DFT results

Task: estimate the DFT (r2SCAN) result for scandium gallium nitride (Sc2GaN3) in Immm (+2.4% biaxial strain parallel to (001), zero out-of-plane strain).
Answer: mean nearest-neighbor separation 2.205 Å, shortest bond length from Ga to its first coordination sphere 2.191 Å and longest Ga–X distance (X = first-shell neighbor) 2.300 Å

Task: estimate the r2SCAN+D4 result for AgBO2 (silver metaborate) in I-42d.
Answer: CBM effective mass 0.48 m_0

Q: What does DFT-PBEsol give for Mg4Al3GaAs4O4 in P1?
A: The ΔEf is -1.4 eV per atom.

Task: estimate the DFT (r2SCAN) result for intermetallic La2Zr3Zn2 in R3m.
Answer: unit cell dimension a 5.148 Å, lattice constant c 22.68 Å, volumetric mass density 6.529 g/cm^3 and mean nearest-neighbor separation 2.947 Å

Q: What does DFT (LDA) give for intermetallic TaIr2Ga in I4/mmm?
A: The N(E) within ~0.2 eV of EF is 0.279 states/eV per atom and the avg. Fermi velocity vF is 4.190 10⁵ m/s.

Task: estimate the optB88-vdW result for CO2 (carbon dioxide) in C2/c.
Answer: volume per atom 15 A^3/atom
Experimentally, CO2 (Pa-3) has a volume of 14.82 Å³/atom (150 K, diffraction).

Q: What does DFT (r2SCAN) give for magnesium zinc phosphide (Mg2ZnP2) in P3m1?
A: The ΔEf is -0.6 eV per atom.

Q: What does optB86b-vdW give for Co3Ga in Fm-3m (remark: doubtful: the run may have ended in a false, metastable or unconverged electronic or spin state)?
A: The lowest ω_opt(Γ) (< 0 if imaginary) is 159.9 1/cm.

Task: estimate the HSE06+BSE result for orthorhombic potassium niobate.
Answer: lowest direct exciton binding energy 0.417 eV, E_opt (first bright exciton) 3.915 eV and n at 589 nm including e–h interaction 2.355
In experiments on it, the refractive index is 2.3.

Task: estimate the DFT-PBEsol result for intermetallic Ta3W6NbMo2 in Immm.
Answer: ΔEf -0.1 eV per atom

Q: What does optB86b-vdW give for Li2PbF6 (lithium hexafluoroplumbate) in P-31m?
A: The calculated band gap Eg is 2.8 eV.

Task: estimate the DFT-PBEsol result for Rb2LiInBr2Cl4 in P-1.
Answer: ΔEf -1.6 eV per atom

Q: What does PET-MAD-S 1.6 (machine-learned potential) give for indium lead sulfide (In4PbS3) in I4/mmm (remark: without LO-TO splitting)?
A: The highest phonon wavenumber at q = 0 (without LO–TO splitting) is 191 1/cm.

Q: What does DFT-PBEsol give for intermetallic HfNb2Mo3 in Cmmm (remark: without LO-TO splitting)?
A: The highest phonon wavenumber at q = 0 (without LO–TO splitting) is 236 1/cm.

Q: What does TPSS give for HfTaB4 in P6/mmm (remark: doubtful: it includes the strain energy of another functional's geometry)?
A: The ΔEf is -0.9 eV per atom.

Q: What does PBEsol+U+SOC give for strontium manganese phosphide (SrMn2P2) in P-3m1?
A: The net spin moment is 0.7 Bohr magnetons per atom.

Task: estimate the hybrid DFT (HSE06) result for LiCrSe2 in R3m.
Answer: elastic constant C33 104.6 GPa, elastic constant C44 3.17 GPa, largest local magnetic moment (spin contribution) 3.132 μ_B and polycrystalline Poisson's ratio ν (Hill average) 0.358

Task: estimate the DFT (LDA) result for CdGa2Se2Te2 in C2 (on the lattice of MgGa2Se2Te2).
Answer: calculated direct gap Eg,dir 1.009 eV

Task: estimate the MACE-MPA-0 (machine-learned potential) result for Cu2HgSnS2Te2 in Fmm2.
Answer: elastic Debye temperature θD 174.9 K

Q: What does DFT (LDA) give for C11b Ti2Pd?
A: The N(E) within ~0.2 eV of EF is 0.608 states/eV per atom and the avg. Fermi velocity vF is 4.284 10⁵ m/s.

Q: What does PET-OMat-S+D3(BJ) (machine-learned potential) give for zinc-blende BeS in F-43m (+2% uniaxial strain along [110])?
A: The volume per atom is 14 A^3/atom.

Task: estimate the GFN1-xTB (tight binding) result for AlB4N5 in I-4m2.
Answer: bulk modulus 297 GPa

Q: What does DFT (r2SCAN) give for copper tin bismuth telluride (CuSnBiTe) in R3m?
A: The volumetric mass density is 6.854 g/cm^3, the mean nearest-neighbor separation is 2.693 Å, the unit cell dimension a is 4.454 Å, the lattice constant c is 21.94 Å and the mean distance between the Bi site and its first-shell neighbors is 2.769 Å.

Task: estimate the DFT-PBEsol result for BaSi6N8O in Imm2 (P = 3 GPa).
Answer: ε(0) 14

Q: What does PBEsol+SOC give for V3NbC2N2 in Pmm2?
A: The N(E) within ~0.2 eV of EF is 0.691 states/eV per atom, the largest local magnetic moment (spin contribution) is 0.151 μ_B and the maximum absolute site-resolved orbital moment m_orb is 0.001 μ_B.

Q: What does DFT (r2SCAN) give for MnPbAl2 in I4/mmm (remark: without LO-TO splitting)?
A: The highest phonon wavenumber at q = 0 (without LO–TO splitting) is 233 1/cm.

Q: What does HLE16 give for barium cadmium oxide (BaCdO2) in R-3m?
A: The hole effective mass (harmonic mean over directions) is 1.219 m_0.

Task: estimate the DFT (r2SCAN) result for intermetallic MoZn3 in P4/mmm (constrained to the TaZn3 lattice).
Answer: mean nearest-neighbor separation 2.686 Å and mean Mo-site bond distance (CN = 12) 2.795 Å

Task: estimate the DFT-PBEsol result for LaRhGe in P4/nmm.
Answer: N(E) within ~0.2 eV of EF 0.930 states/eV per atom, isotropic shear modulus μ (Hill approximation) 36.21 GPa, E_VRH 93.28 GPa, elastic constant C11 140.7 GPa, elastic constant C12 64.64 GPa and elastic constant C13 48.88 GPa

Task: estimate the HSE06+D3(BJ) result for H2InBr5 in P1 (remark: without LO-TO splitting).
Answer: highest phonon wavenumber at q = 0 (without LO–TO splitting) 2430 1/cm

Q: What does PET-OMAD-S (machine-learned potential) give for rubidium silver telluride (RbAgTe) in P4/nmm?
A: The bulk modulus is 22 GPa.

Task: estimate the DFT-PBEsol result for intermetallic NbFe2In in Fm-3m.
Answer: elastic constant C44 109.6 GPa, polycrystalline Poisson's ratio ν (Hill average) 0.289, longitudinal sound speed in the polycrystalline material 6.066 km s⁻¹, polycrystalline transverse sound velocity 3.303 km s⁻¹ and elastic Debye temperature θD 456.7 K